{"compound": "GeCr2SiTe6", "space_group": "R3", "system": "sheet, 4 layers", "method": "r²SCAN+rVV10", "largest spin moment on one atom [μB]": 3.138}
{"compound": "TiHfO4", "space_group": "P21/m", "system": "neutral V_Hf, supercell size: 24 atoms, reference: pure elements", "method": "DFT (PBE)", "formation energy [eV]": 15.48}
{"compound": "Si3C2Ge(11-20) slab", "space_group": "P3m1", "system": "d_slab = 8.1 Å", "method": "DFT (PBEsol)", "density of states within about 0.2 eV of the Fermi level [states/eV per atom]": 0.184}
{"compound": "rock-salt CsCl(001) slab", "system": "d_slab = 10.4 Å", "method": "HSE06@PBE", "theoretical smallest direct gap [eV]": 5.943, "experimental value": "bulk CsCl (Pm-3m): band gap 8.3 eV"}
{"compound": "CdI2-type RhTe2", "method": "DFT (PBEsol)", "density of states within about 0.2 eV of the Fermi level [states/eV per atom]": 0.532, "mean Fermi velocity [10⁵ m/s]": 6.480}
{"compound": "ScLaTe(100) slab", "space_group": "P4/nmm", "system": "d_slab = 4.4 Å", "method": "DFT (PBE)", "surface energy [J/m²]": 0.86}
{"compound": "ZnCd3SeTe3", "space_group": "R3m", "system": "Ga_Cd (site 3 of 3), 1-in-12 replacement", "method": "DFT (PBE)", "lattice constant a [Å]": 4.515, "lattice constant c [Å]": 44.32, "mean distance from the doped site to its 4 nearest neighbours [Å]": 2.764, "change in volume per atom [%]": 0.068}
{"compound": "GaAuLi2", "space_group": "F-43m", "method": "WC", "density of states within about 0.2 eV of the Fermi level [states/eV per atom]": 0.282, "mean Fermi velocity [10⁵ m/s]": 10.87}
{"compound": "Fe3NiSi2", "space_group": "Amm2", "method": "PET-OMat-S (machine-learned potential)", "shear modulus (Hill average) [GPa]": 53.56, "Young's modulus (Hill average) [GPa]": 145.4, "highest zone-centre vibration of the computed cell [cm⁻¹]": 369.1}
{"compound": "ZrHfCN", "space_group": "P4/mmm", "system": "neutral V_Zr, supercell size: 32 atoms, reference: pure elements", "method": "PET-MAD-S 1.6 (machine-learned potential)", "formation energy [eV]": 5.91}
{"compound": "delafossite CuLaO2(10-10) slab", "system": "d_slab = 6.7 Å", "method": "MACE-MPA-0+D3(BJ) (machine-learned potential)", "surface energy [J/m²]": 1.37}
{"compound": "PdPtGeSi(010) slab", "space_group": "Pmc21", "system": "d_slab = 6.2 Å", "method": "DFT (PBE)", "density of states within about 0.2 eV of the Fermi level [states/eV per atom]": 0.531}
{"compound": "FeB-type HfSi", "space_group": "Pnma", "system": "(100) surface, 6.9 Å film", "method": "DFT (PBEsol)", "work function [eV]": 2.57}
{"compound": "D1a Ni4Mo(110) slab", "system": "d_slab = 8.1 Å", "method": "vdW-DF2", "density of states within about 0.2 eV of the Fermi level [states/eV per atom]": 1.378}
{"compound": "Sn3PtSe8", "space_group": "P2/m", "system": "Ga substituting for Sn (site 3 of 3), 1 in 6", "method": "DFT-LDA", "remark": "doubtful: it includes the strain energy of another functional's geometry", "substitution energy [eV]": -0.10}
{"compound": "SnAg3(100) slab", "space_group": "Pmmn", "system": "d_slab = 9.5 Å", "method": "r²SCAN+D3(BJ)", "remark": "doubtful: it includes the strain energy of another functional's geometry", "surface energy [J/m²]": 0.92}
{"compound": "Al3Ni2", "space_group": "R-3m", "system": "Pd substituting for Ni, 25% Pd", "method": "DFT (PBE)", "lattice constant a [Å]": 2.824, "mean distance from the doped site to its 12 nearest neighbours [Å]": 2.727, "change in volume per atom [%]": 3.736}
{"compound": "W2RuZr3Si3", "space_group": "Amm2", "method": "DFT (PBE)", "lattice constant a [Å]": 3.479, "lattice constant b [Å]": 12.22, "lattice constant c [Å]": 7.007, "density [g/cm³]": 9.215, "mean distance to the nearest neighbour [Å]": 2.608, "shortest distance between two atoms [Å]": 2.456}
{"compound": "HgCdTe2", "space_group": "P3m1", "system": "neutral Hg_Cd, supercell size: 36 atoms, reference: pure elements", "method": "r²SCAN+D4", "remark": "doubtful: it includes the strain energy of another functional's geometry", "formation energy [eV]": 0.74}
{"compound": "In6AsP2Sb3", "space_group": "P31m", "method": "DFT (r2SCAN)", "volume [Å³ per atom]": 30.8}
{"compound": "WTiSi4(110) slab", "space_group": "F222", "system": "d_slab = 6.1 Å", "method": "vdW-DF2", "remark": "doubtful: it includes the strain energy of another functional's geometry", "surface energy [J/m²]": 1.88}
{"compound": "AuAg3Cs4O4", "space_group": "Fmm2", "method": "SevenNet-l3i5 (machine-learned potential)", "shear modulus (Hill average) [GPa]": 8.62, "Young's modulus (Hill average) [GPa]": 22.95, "highest zone-centre vibration of the computed cell [cm⁻¹]": 502.6, "energy of mixing from CsAuO and CsAgO in the I4/mmm structure [meV/atom]": -5.830, "Poisson's ratio (Hill average)": 0.331, "longitudinal speed of sound in a polycrystal [km/s]": 2.515}
{"compound": "CSi4", "space_group": "C2/m", "system": "(010) surface, 3.5 Å film", "method": "DFT (PBEsol)", "density of states within about 0.2 eV of the Fermi level [states/eV per atom]": 0.225}
{"compound": "Ga3PAs2", "space_group": "P3m1", "system": "neutral O interstitial, under -0.75% of biaxial strain in the (0001) plane ({111} on the underlying cubic axes), 24-atom cell, from the pure elements", "method": "DFT (PBE)", "formation energy [eV]": -1.34}